crystal  space group  case  observed  functional  result
orthorhombic Gd₇Ni₂Te₂  Imm2  (001) surface plane  -  r2SCAN  surface energy 0.83 J/m2
tetragonal sodium alanate  -  -  -  HSE06  calculated least direct gap 5.93 eV
cubic magnesium germanide  -  -  -  harmonic phonons in HSE06 (as a correction to r²SCAN's)  mean phonon frequency by HSE06 194 cm⁻¹; zero-point energy by HSE06 36.0 meV per atom; lowest phonon among the waves that double the cell (negative if imaginary) by HSE06 89 cm⁻¹; top of the phonon spectrum by HSE06 340 cm⁻¹; root-mean-square displacement of Ge along one axis at 0 K by HSE06 0.0423 Å; mean force constant of Ge by HSE06 109 N/m
monoclinic SrRh₄Si₃  P2₁/m  -  -  r2SCAN  resistivity at 300 K of a square wire 8 nm wide in r2SCAN 37.9 μΩ cm
CaAs2O6  P63/mcm  -  -  r2SCAN  lattice thermal conductivity along a at 300 K by the Boltzmann equation in r2SCAN 23.85 W/(m K); lattice thermal conductivity along b at 300 K by the Boltzmann equation in r2SCAN 23.85 W/(m K); lattice thermal conductivity along c at 300 K by the Boltzmann equation in r2SCAN 8.35 W/(m K); free path beyond which half of the heat is carried at 300 K by the Boltzmann equation in r2SCAN 51.6 nm; mean lattice thermal conductivity with one isotope of each element at 300 K by the Boltzmann equation in r2SCAN 18.81 W/(m K); share of the heat-carrying phonons' scattering that is by four-phonon collisions at 300 K by the Boltzmann equation in r2SCAN 3.6 %
orthorhombic Zr₂Al₃  Fdd2  (010) surface plane  -  r2SCAN  work function 3.84 eV
anticotunnite sodium sulfide  -  -  -  rev-vdW-DF2  highest vibration at Γ, without the longitudinal shift 254 cm⁻¹
tetragonal BaO2  I4/mmm  -  highest zone-centre phonon = 843 cm⁻¹ (powder, Raman)  HSE06  strongest Raman line above 50 cm⁻¹ in HSE06 960 cm⁻¹; scattering efficiency of the strongest Raman line above 50 cm⁻¹ in HSE06 128.4 10⁻⁹ per cm and steradian; scattering efficiency of all the Raman lines above 50 cm⁻¹, longitudinal ones aside, in HSE06 131.7 10⁻⁹ per cm and steradian; share of the strongest Raman line in the spectrum's area, in HSE06 98 %; highest vibration at Γ, without the longitudinal shift, in HSE06 960 cm⁻¹
tetragonal La₄ThSbTe₄  I4/m  (001) surface plane  -  r²SCAN+rVV10  work function 3.08 eV
NaGaS2  I-42d  -  -  perturbation theory (r²SCAN)  electronic permittivity, as AMSET was given it 4.3
CsBaBi2  C2/m  gap: HSE06, wavelength: 365, period: 100, width: 30, height: 150  -  r²SCAN, with independent particles  film's refractive index n at 365 nm 2.80; film's extinction coefficient k at 365 nm 1.84
monoclinic La₅B₂O₂N₄  C2/m  -  -  r2SCAN  energy of formation -2.02 eV/atom
tetragonal CaTm₃Mn₄Si₄  P4mm  -  -  r2SCAN  energy of formation -0.61 eV/atom
orthorhombic Au₈GeS₆  Pna2₁  -  -  r2SCAN  shear modulus 9 GPa; Young's modulus 25 GPa
rock-salt strontium oxide  Fm3̄m  -  thermal conductivity = 12 W/(m K) (300 K)  Boltzmann equation in r²SCAN  share of the lattice thermal conductivity that is tunnelling between modes in r2SCAN at 300 K 0.82 %; ratio of the best direction's lattice thermal conductivity to the worst's at 300 K by the Boltzmann equation in r2SCAN 1.00; lattice thermal conductivity in its worst direction at 300 K by the Boltzmann equation in r2SCAN 13.47 W/(m K); mean width of the phonons, as a share of their frequency, in r2SCAN at 300 K 2.9 %; mean lattice thermal conductivity at 300 K by the Boltzmann equation in r2SCAN 13.47 W/(m K)
Al6Ge5  R-3c  -  -  HSE06  lattice thermal conductivity along a at 300 K by the Boltzmann equation in HSE06 6.07 W/(m K); lattice thermal conductivity along b at 300 K by the Boltzmann equation in HSE06 6.07 W/(m K); lattice thermal conductivity along c at 300 K by the Boltzmann equation in HSE06 7.03 W/(m K); free path beyond which half of the heat is carried at 300 K by the Boltzmann equation in HSE06 197.4 nm; mean lattice thermal conductivity with one isotope of each element at 300 K by the Boltzmann equation in HSE06 6.48 W/(m K); share of the heat-carrying phonons' scattering that is by four-phonon collisions at 300 K by the Boltzmann equation in HSE06 8.7 %
trigonal Mg₂CdS₃  P3̄m1  -  -  r²SCAN+rVV10  energy of formation -1.37 eV/atom
tetragonal stannous fluoride (SnF₂)  P4₁2₁2  -  SnF2 (P212121): volume = 18.11 Å³/atom (diffraction)  HSE06  volume 20.2 Å³/atom
Ag2CdSiS4  I-42m  -  -  strained cells' levels (r²SCAN, without spin-orbit coupling)  holes' deformation potential 2.1 eV
coesite (silica)  -  -  -  a photodiode's simulation (drift-diffusion, with HSE06's gap and AMSET on r²SCAN's bands)  quantum efficiency at 248 nm 0.00 %
wurtzite magnesium sulfide  P6₃mc  -  -  r2SCAN  calculated band gap 4.15 eV
CaPtAl  Pnma  -  volume = 19.82 Å³/atom (293 K, diffraction)  r2SCAN  volume 19.9 Å³/atom
orthorhombic Na₂CdS₂  Ibam  -  -  HSE06  calculated least direct gap 2.74 eV; calculated band gap with spin-orbit coupling 2.73 eV
monoclinic Cu₂CdSiSe₂S₂  C2  -  -  r2SCAN  shear modulus 29 GPa; Young's modulus 76 GPa
schafarzikite-type zinc antimonite  -  -  -  r2SCAN  electronic permittivity 4.50; lowest optical vibration at Γ 52 cm⁻¹; highest vibration at Γ, with the longitudinal shift 740 cm⁻¹
rhombohedral ordered AlAs₀.₅P₀.₅  R3m  -  -  phonons at Γ and the response to a field (r²SCAN)  static permittivity, as AMSET was given it 9.9; polar phonon's effective energy 55 meV
orthorhombic triiron boride  Pnma  -  -  PBEsol  mean spin polarisation of a current that phonons alone scatter 46 %; largest spin polarisation along any direction of a current that phonons alone scatter 64 %; size of the mean spin polarisation of a current that phonons alone scatter 46 %; phonon-limited resistivity at 300 K along the best direction 88.46 μΩ cm
orthorhombic Y₄AsS₂  Cmcm  -  -  r2SCAN  density 4.99 g/cm³; energy above competing phases 64 meV/atom; cohesive energy 5.38 eV/atom; states at Fermi level 0.58 per eV per atom
tetragonal silver gallium telluride (AgGaTe₂)  I4̄2d  temperature: 300  thermal conductivity = 1 W/(m K) (chalcopyrite, 300 K)  r²SCAN+rVV10  lattice thermal conductivity in its best direction at 300 K by the Boltzmann equation in r2SCAN 1.59 W/(m K); mean lattice thermal conductivity with one isotope of each element at 300 K by the Boltzmann equation in r2SCAN 1.58 W/(m K); share of the heat-carrying phonons' scattering that is by four-phonon collisions at 300 K by the Boltzmann equation in r2SCAN 26.6 %; free path beyond which half of the heat is carried at 300 K by the Boltzmann equation in r2SCAN 40.2 nm; lattice thermal conductivity along a at 300 K by the Boltzmann equation in r2SCAN 1.59 W/(m K); lattice thermal conductivity along b at 300 K by the Boltzmann equation in r2SCAN 1.59 W/(m K)
hexagonal SrIn₂  P6₃/mmc  -  -  r2SCAN  plasma energy in r2SCAN 1.61 eV; phonon-limited resistivity at 77 K by Ziman's formula in r2SCAN 8.76 μΩ cm; Drude lifetime of the electrons at 300 K in r2SCAN 43.9 fs; rise of the phonon-limited resistivity with temperature at 300 K in r2SCAN 0.345 % per K; ratio of the highest to the lowest resistivity by direction in r2SCAN 2.26; phonon-limited resistivity at 300 K along the best direction in r2SCAN 35.00 μΩ cm
triclinic GeSiTe₃  P1̄  -  -  r²SCAN+rVV10  density 4.59 g/cm³; energy above competing phases 45 meV/atom; cohesive energy 3.31 eV/atom
monoclinic Ba₅Si₈O₂₁  C2/c  -  volume = 15.52 Å³/atom (diffraction)  r²SCAN0  volume 15.5 Å³/atom